* Li$_{2}$ZnSiS$_{2}$Te$_{2}$ in C2, monoclinic: r²SCAN+SOC calculated bandgap 2.12 eV
* chalcopyrite zinc silicon arsenide in I$\bar{4}$2d, tetragonal: PBEsol calculated bandgap 1.03 eV; vs experiment: band gap 1.7 eV
* HfCuSi2 in P4/nmm, -2.4% biaxial strain in the (001) plane: HSE06 calculated bandgap 0.00 eV
* HfSnSSe3 in Cm: HSE06+D3(BJ) calculated bandgap 1.15 eV